Computed values

Compound & Space group & System & Method & Remark & Result & experimental value \\
\hline
Hf3ZrMo8 & R3m & +1.6% biaxial strain in the (0001) plane & r2SCAN+SOC & - & calculated bandgap energy 0.0 eV & - \\
β-Sn3N4 & P63/m & +1.5% uniaxial strain along [11-20] & PBE & - & c lattice constant 3.466 Å; density 5.675 g cm⁻³; average distance from each atom to its closest neighbor 2.055 Å; min. N–1NN distance 2.051 Å; longest N–neighbour distance in the first coordination sphere 2.083 Å; average transverse strain -0.564 % & unstrained Sn3N4 (γ, spinel, Fd-3m): density 7.42 g/cm³ \\
monoclinic SbNO & P2$_1$/c & - & PBEsol & - & average Sb-site bond length (7 nearest neighbors) 2.226 Å & - \\
rhombohedral BiFeO$_3$ & R3c & - & r2SCAN & - & largest single-site spin moment (m$_{max}$) 3.973 μ_B & ordered moment 3.8 μB (for Fe, approximate) \\
PbMgFeH6 & F-43m & - & r2SCAN & - & m$_e$* 0.85 m_e & - \\
SiSn & R-3m & - & PET-OMat-S (machine-learned potential) & - & frequency of the lowest Γ-point optical mode (negative values denote imaginary frequencies) 48.52 1/cm & - \\
hexagonal Mg$_2$Pt & P6$_2$22 & - & MACE-MPA-0 (machine-learned potential) & - & formation enthalpy -0.7 eV per atom & Mg2Pt (I4/mcm): formation enthalpy -196 kJ/mol (at 298 K, by solution calorimetry) \\
monoclinic SnGeO$_3$ & C2/m & -1.5% biaxial strain in the (001) plane & PET-OMat-S+D3(BJ) (machine-learned potential) & - & ΔE vs. the undeformed cell 4.070 meV/atom; mean in-plane stress (negative in compression) -3.236 GPa & - \\
rhombohedral Cd$_3$Zn$_2$S$_3$Se$_2$ & R3m & -3% uniaxial strain along [1-100] & LDA & - & calculated minimum vertical band gap 1.025 eV & - \\
nitratine (NaNO3) & R-3c & +1.5% biaxial strain in the (11-20) plane, other dimensions held & PBE & doubtful: the differences between the cells may be largely numerical noise or rounding & m$_e$* 2.40 m_e & - \\
Mn5Fe5B4Si2 & Cm & -3% biaxial strain in the (001) plane & PET-OMat-S (machine-learned potential) & - & cell volume per atom 9 Å^3/atom & - \\
Ta2Nb2CrN5 & C2/m & - & PBEsol & - & density 10.92 g cm⁻³; average distance from each atom to its closest neighbor 2.100 Å; a 10.10 Å; lattice parameter b 3.072 Å; c lattice constant 7.503 Å; conventional unit-cell parameter β 119.0 ° & - \\